{"formula": "tetragonal AlCu2Zr5", "sg": "I4/mmm", "case": "(100) face, 4.3 Å slab", "xc": "hybrid DFT (HSE06)", "work function [eV]": 3.5}
{"formula": "tetragonal Zn5TiHf4", "sg": "P4/mmm", "xc": "DFT-LDA", "remark": "doubtful: it includes the strain energy of another functional's geometry", "formation energy [eV per atom]": -0.2}
{"formula": "trigonal VCr4Te8", "sg": "P-3m1", "case": "point defect Bi(Te) (3-fold site), 1 in every 16 substituted", "xc": "MS-B86bl", "remark": "doubtful: it includes the strain energy of another functional's geometry", "substitution energy [eV]": 1.4}
{"formula": "SnO2", "sg": "P63/mmc", "xc": "rigid-ion Morse (force field)", "volume [Å³ per atom]": 29, "measured": "SnO2 (P42/mnm): volume = 11.91 Å³/atom (diffraction)"}
{"formula": "tetragonal BiSr3S4", "sg": "I4/mmm", "case": "(100) face, 12.0 Å slab", "xc": "r2SCAN+SOC", "density of states within about 0.2 eV of the Fermi level [states/eV per atom]": 0.232}
{"formula": "trigonal Zn3MgS3Se", "sg": "P3m1", "case": "(11-20) face, 5.8 Å slab", "xc": "hybrid DFT (HSE06)", "electron affinity [eV]": 3.0}
{"formula": "monoclinic W2Mo4Si3", "sg": "C2", "xc": "DFT (r2SCAN)", "volume [Å³ per atom]": 18}
{"formula": "orthorhombic Mo5Ta7", "sg": "Cmmm", "xc": "DFT (PBEsol)", "density of states within about 0.4 eV of the Fermi level [states/eV per atom]": 0.815}
{"formula": "orthorhombic CuYS2", "sg": "Pnma", "case": "point defect As(S) (4-fold site), 1 in every 16 substituted", "xc": "DFT (r2SCAN)", "substitution energy [eV]": 3.1}
{"formula": "Ba7SrPd2Au6", "sg": "Fmm2", "xc": "DFT (r2SCAN)", "density of states within about 0.4 eV of the Fermi level [states/eV per atom]": 0.625, "energy of mixing from Sr4PdAu3 and Ba4PdAu3 in the Pmm2 structure [meV/atom]": 2.847}
{"formula": "rock-salt BiPu", "case": "point defect W(Pu), 1 in every 16 substituted", "xc": "PET-OMat-S (machine-learned potential)", "substitution energy [eV]": 4.2}
{"formula": "monoclinic Nb5Ta2", "sg": "C2/m", "case": "point defect Sn(Nb) (next to 9 Nb and 5 Ta), 1 in every 20 substituted", "xc": "DFT (PBEsol)", "density of states within about 0.4 eV of the Fermi level [states/eV per atom]": 1.185}
{"formula": "orthorhombic In2PAs", "sg": "I2_12_12_1", "xc": "DFT (r2SCAN)", "lattice constant a [Å]": 6.011, "lattice constant b [Å]": 6.013, "lattice constant c [Å]": 23.98}
{"formula": "cubic Rh3Pu", "sg": "Pm-3m", "case": "(111) face, 9.1 Å slab", "xc": "hybrid DFT (HSE06)", "remark": "doubtful: it includes the strain energy of another functional's geometry", "surface energy [J/m²]": 1.3}
{"formula": "HgZnS2", "sg": "Pmc21", "case": "(010) surface, 13.8 Å film", "xc": "SevenNet-l3i5 (machine-learned potential)", "surface energy [J/m²]": 0.2}
{"formula": "Co3PdNi6", "sg": "P21/m", "xc": "AM05", "remark": "doubtful: it includes the strain energy of another functional's geometry", "formation energy [eV per atom]": 0.0}
{"formula": "tetragonal BeGeAs2", "sg": "I-42d", "xc": "MS2", "remark": "doubtful: it includes the strain energy of another functional's geometry", "formation energy [eV per atom]": -0.2}
{"formula": "ZrPtIn", "sg": "F-43m", "case": "(110) surface, 4.5 Å film", "xc": "DFT (PBEsol)", "work function [eV]": 4.4}
{"formula": "tetragonal CoRh5Mg2B2", "sg": "P4/mbm", "case": "point defect V(Co)[0], 40-atom simulation cell, with respect to the elemental phases", "xc": "DFT (PBEsol)", "formation energy [eV]": 1.1}
{"formula": "SrZrSe3", "sg": "Pnma", "xc": "DFT (r2SCAN)", "volume [Å³ per atom]": 26}
{"formula": "tetragonal MnCuIn2S4", "sg": "I-42m", "case": "point defect Zn(In), 1 in every 8 substituted", "xc": "DFT (r2SCAN)", "lattice constant a [Å]": 5.675, "lattice constant c [Å]": 11.20, "mean distance from the doped site to its 4 nearest neighbours [Å]": 2.369, "change in volume per atom [%]": -1.790}
{"formula": "cubic AgLaMg2", "sg": "F-43m", "case": "point defect Zn(Mg) (next to 4 Ag and 4 Mg), 1 in every 16 substituted", "xc": "DFT (PBEsol)", "substitution energy [eV]": 0.3}
{"formula": "CrB-type ScSi", "case": "point defect Hf(Sc), 1 in every 14 substituted", "xc": "MACE-MPA-0 (machine-learned potential)", "substitution energy [eV]": 0.1}
{"formula": "La2S3", "sg": "C2/m", "case": "Bi substituting for S (site 2 of 2), 5.56% Bi", "xc": "DFT (r2SCAN)", "net spin moment of the cell [μB]": 1, "largest spin moment on one atom [μB]": 0.527}